With PET-OMat-S (machine-learned potential), we obtain for Ti2PtSiGe [Pmc21] a volume of 15 Å³ per atom.

Calculations on Ti3Nb2V2 [C2/m, #12] with MACE-MPA-0 (machine-learned potential) yield a volume of 16 Å³ per atom.

With r2SCAN+rVV10, we obtain for Ta2MoS4Se2 [P-6m2, #187] (-3% biaxial strain in the (0001) plane) a volume of 19 Å³ per atom.

Calculations on GeSb2Se2Te2 [R-3m] with PBEsol yield a volume of 26 Å³ per atom.

Calculations on C14 TiCr2 (-1% biaxial strain in the (0001) plane) with PBEsol yield a volume of 13 Å³ per atom. In experiments on unstrained TiCr2 (P63/mmc), the volume is 14.05 Å³/atom (diffraction).

With PET-OMat-S (machine-learned potential), we obtain for Ru5Ni3 [Im-3m] a volume of 13 Å³ per atom.

Calculations on SrCrO2 [P4/mmm, #123] with PET-OMat-S (machine-learned potential) (remark: not the ground state) yield a volume of 14 Å³ per atom.

With PBEsol, we obtain for TiMo3W2PtAl [Pm] a volume of 15 Å³ per atom.

Calculations on Fe14AlSn [Cmmm, #65] (+2% biaxial strain in the (010) plane) with PBEsol yield a volume of 12 Å³ per atom.

With PBEsol, we obtain for Sc2AgZn [Pmma, #51] (+1.5% biaxial strain in the (001) plane) a volume of 19 Å³ per atom.

With PET-MAD-S 1.6 (machine-learned potential), we obtain for Ba2GaVO6 [Fm-3m] a volume of 12 Å³ per atom.

Calculations on CdZn5SSe5 [P3m1, #156] with PBEsol yield a volume of 23 Å³ per atom.

With LDA, we obtain for CS2 (carbon disulfide) [P42/mnm, #136] (at 2 GPa) a volume of 20 Å³ per atom.

Calculations on MnAl2Ge [P63/mmc] with r2SCAN yield a volume of 14 Å³ per atom.

With r2SCAN, we obtain for Y5Ge2O12 [C2/m] a volume of 13 Å³ per atom.

Calculations on SrZnO2 (strontium zinc oxide) [R-3m, #166] (-2% biaxial strain in the (10-10) plane) with vdW-DF2 yield a volume of 20 Å³ per atom. Measurements on unstrained SrZnO2 (Pnma) find a volume of 13.90 Å³/atom (diffraction).